Simulation summary

We ran N12 on a neutral Pt-site vacancy in Li2PtF6 (P42/mnm) (36-atom cell) (remark: doubtful: the cell, or its vacuum, may be too small for this result) and found that its calculated maximum gap around the Fermi energy is 1.300 eV.

We ran mBJ on ordered InP0.125As0.75Sb0.125 (Pmm2) and found that its calculated maximum gap around the Fermi energy is 0.492 eV and its calculated HOMO-LUMO gap is 0.492 eV.

When Cs3BP2 (C2/c) is calculated with HSE, the calculated maximum gap around the Fermi energy is 2.409 eV and the calculated HOMO-LUMO gap is 2.409 eV.

Experimentally, Lu2Si2O7 (C2/m) has an optical gap of 7.15 eV (10 K, exciton peak in synchrotron VUV luminescence excitation). We ran HSE on C-type Lu2Si2O7 and found that its calculated maximum gap around the Fermi energy is 6.507 eV and its calculated HOMO-LUMO gap is 6.507 eV.

When a neutral N vacancy (site 1 of 3) in Sc2C3N6 (C2/m) (33-atom cell) is calculated with GGA-PBEsol, the calculated maximum gap around the Fermi energy is 1.912 eV and the calculated HOMO-LUMO gap is 0.000 eV.

We ran evGW0@PBEsol on a neutral Mg-on-Cd antisite in CsMg3CdAs3 (Pmm2) (32-atom cell) and found that its calculated maximum gap around the Fermi energy is 1.608 eV and its calculated HOMO-LUMO gap is 1.608 eV.

When a neutral H interstitial defect in Li2SnF6 (P42/mnm) (36-atom cell) is calculated with SG4, the calculated maximum gap around the Fermi energy is 3.892 eV and the calculated HOMO-LUMO gap is 0.000 eV.

Measurements on undoped Se (P3121) find a band gap of 1.79 eV. When Ge substituting for Se in trigonal Se (P3121) (11.1% Ge) is calculated with r²SCAN, the calculated maximum gap around the Fermi energy is 0.270 eV and the calculated HOMO-LUMO gap is 0.000 eV.

We ran HSE on a neutral He interstitial in NaCaLuH6 (P-6) (27-atom cell) and found that its calculated maximum gap around the Fermi energy is 4.247 eV and its calculated HOMO-LUMO gap is 4.247 eV.

We ran TM on Bi on the Se site in IrPS3Se (P-1) (1 in 6) and found that its calculated maximum gap around the Fermi energy is 0.985 eV and its calculated HOMO-LUMO gap is 0.000 eV.

Measurements on CuInTe2 (I-42d) find a band gap of 0.95 eV. We ran HSE on chalcopyrite CuInTe2 and found that its calculated maximum gap around the Fermi energy is 0.970 eV and its calculated HOMO-LUMO gap is 0.970 eV.

We ran r²SCAN+D3(BJ) on Te on the Lu site in fergusonite LuTaO4 (C2/c) (1 in 4) and found that its calculated maximum gap around the Fermi energy is 3.103 eV and its calculated HOMO-LUMO gap is 0.289 eV.

When Si on the As site (site 1 of 2) in Al3PAsSb (P3m1) (1 in 8) is calculated with r²SCAN (remark: doubtful), the calculated maximum gap around the Fermi energy is 0.721 eV.

As measured, Ga0.25Al0.75As (alloy, F-43m) has a band gap of 2.0 eV (300 K, indirect, Schottky barrier photoresponse). We ran WC on ordered Ga0.25Al0.75As (R3m) and found that its calculated maximum gap around the Fermi energy is 1.170 eV and its calculated HOMO-LUMO gap is 1.170 eV.

Experimentally, TiO2 (Pbcn) has a band gap of 3.18 eV (powder, nanostructure, valence-loss EELS and UV-VIS diffuse reflectance). When TiO2-II (Pbcn) is calculated with HSE03, the calculated maximum gap around the Fermi energy is 3.978 eV and the calculated HOMO-LUMO gap is 3.978 eV.

We ran DFT-LDA on a neutral As-site vacancy (next to 3 Al and 1 In) in InAl5As6 (C2) (48-atom cell) and found that its calculated maximum gap around the Fermi energy is 0.949 eV and its calculated HOMO-LUMO gap is 0.000 eV.